DFT results

## Ba2LiOsO6 (space group Fm-3m, No. 225), neutral hydrogen in an interstitial position, supercell of 30 atoms
DFT (LDA) results
remark: doubtful
electronic DOS in a window of about ±0.4 eV centered on the Fermi energy: 0.435 states/eV per atom

## SrPdZnSi2(100) surface (space group I-4m2, No. 119), 6.4 Å thin film
DFT (LDA) results
remark: doubtful: it includes the strain energy of another functional's geometry
surface formation energy: 1.26 J/m2

## ordered Cd0.5Zn0.5S0.5Se0.5 (space group Pmm2, No. 25)
PW91 results
calculated largest gap near EF: 0.975 eV
calculated electronic gap between occupied and empty levels: 0.975 eV
lab value: Cd0.5Zn0.5S0.5Se0.5 (wurtzite, P63mc): band gap 2.45 eV (film, 300 K, optical transmission)

## Ga2NP (space group P3m1, No. 156), selenium atom occupying a phosphorus lattice site, 1 out of 9
DFT-PBEsol results
substitution energy E_sub: -0.06 eV

## HfSe2, ultrathin sheet
hybrid DFT (HSE06) results
calculated band gap: 1.17 eV

## TiO2(B), (100) surface plane, 11.8 Å thin film
DFT-PBE results
surface formation energy: 0.68 J/m2
lab value: TiO2 (rutile, P42/mnm): mean surface energy 2.2 J/m² (calorimetry)

## NaGaSe2 (space group I4/mcm, No. 140), neutral gallium vacancy, supercell of 32 atoms
DFT (r2SCAN) results
total spin magnetic moment of the cell: 2.945 μB
maximum spin magnetic moment on a single atom: 0.398 μB

## ZnHg2S2Se(11-20) surface (space group P3m1, No. 156), 8.3 Å thin film
DFT-PBE results
surface formation energy: 0.12 J/m2